crystal & symmetry & case & method & result & observed \\
\hline
VMo$_2$N$_3$ & P6$_3$/mmc & - & SevenNet-0 (machine-learned potential) & VRH shear modulus G 142.2 GPa; modulus of elasticity (Hill average) 376.3 GPa; relative energy vs. P$\bar{6}$m2 ordering -15.00 meV atom⁻¹ & - \\
silver indium tungstate (AgInW$_2$O$_8$) & P2/c & -2.4% isotropic strain within the (001) plane & PBE0@PBE & computed band-gap energy 4.4 eV & AgInW2O8 (P2/c): band gap = 3.12 eV (nanostructure, UV-vis diffuse reflectance) \\